Simulation summary

Q: What does LDA give for a Cl atom occupying a Se lattice site (ClSe) (site 1 of 3) in a sheet of Hf1 S1 Se1 (1 in every 9 substituted)?
A: The substitution energy E_sub is -1.0 eV.

Task: estimate the r2SCAN result for a sheet of Bi2 S3 Sb2 Se1 Te2 (remark: doubtful).
Answer: electron affinity 4.8 eV

Q: What does PBEsol+D3(BJ) give for a sheet of monoclinic Bi2 Br1 Cl1 O2 (P21/m, no. 11) (thickness 1 layer)?
A: The theoretical band gap Eg is 2.4 eV.

Task: estimate the PET-OMAD-S (machine-learned potential) result for trigonal Al1 N4 Ti3 (11-20) (P3m1, no. 156) (thickness t = 6.4 Å).
Answer: surface energy σ 1.9 J m⁻²

Q: What does optB86b-vdW give for a neutral C vacancy (VC) in rhombohedral C1 N3 Ti4 (R-3m, no. 166) (32-atom host supercell, chemical potentials taken from the elemental phases) (remark: doubtful: it includes the strain energy of another functional's geometry)?
A: The formation energy E_f is 1.3 eV.

Q: What does PBE+D3 give for a neutral Ag-on-Sn antisite in Ag6ZnSn (Pmm2) (32-atom cell)?
A: The electronic density of states near the Fermi level (within about 0.4 eV) is 0.289 states/eV per atom.

Q: What does r2SCAN give for orthorhombic ordered Sc0.8Al0.2N (010) (Immm, no. 71) (thickness t = 4.4 Å)?
A: The ionisation energy is 3.6 eV.

Q: What does revPBE give for C15 CaAl2 (Fd-3m)?
A: The electronic density of states near the Fermi level (within about 0.4 eV) is 0.493 states/eV per atom.

Q: What does PW91 give for trigonal Pb3 S2 Se1 (11-20) (P-3m1, no. 164) (thickness t = 8.6 Å) (remark: doubtful: it includes the strain energy of another functional's geometry)?
A: The surface energy σ is 0.3 J m⁻².

Task: estimate the PET-OMat-S (machine-learned potential) result for rhombohedral Li3 Sb1 Se3 (R-3, no. 148).
Answer: elastic stiffness coefficient c44 20.75 GPa, maximum zone-centre phonon frequency ω_max of the modelled cell 330.1 cm-1, polycrystalline Poisson's ratio ν (Hill average) 0.210, polycrystalline longitudinal sound velocity 3.488 km s⁻¹, transverse sound velocity vt of the polycrystalline aggregate 2.114 km s⁻¹ and θD^el 243.1 K

Task: estimate the rev-vdW-DF2 result for a neutral O vacancy in H2NiO2 (P-3m1) (45-atom cell, from the pure elements).
Answer: formation energy E_f 3.3 eV

Task: estimate the TPSS result for tetragonal ordered PbS0.5Se0.5 (100) (P4/nmm, no. 129) (thickness t = 4.3 Å).
Answer: ionisation energy 4.8 eV

Task: estimate the PBE0 result for a neutral Zn vacancy (VZn) in rhombohedral ordered Mg0.5Zn0.5O (R-3m, no. 166) (28-atom supercell under +2.4% (0001) biaxial strain ({111} of the parent cubic lattice)).
Answer: theoretical HOMO-LUMO gap 0.000 eV, net spin magnetic moment per cell 2 μ_B and highest spin magnetic moment among all atomic sites 0.184 μ_B

Q: What does SevenNet-0 (machine-learned potential) give for tetragonal Nb1 Te4 (P4/mcc, no. 124)?
A: The atomic volume is 31 Å^3/atom.
Experiment gives it a volume of 27.67 Å³/atom (diffraction).

Task: estimate the LDA result for rhombohedral Al2 As2 Ga3 P3 (R3m, no. 160).
Answer: mh* (harmonic average over directions) 0.216 m₀

Q: What does LDA give for the (010) surface of TiNiGe (Pnma) (3.8 Å film) (remark: doubtful: it includes the strain energy of another functional's geometry)?
A: The surface energy σ is 2.3 J m⁻².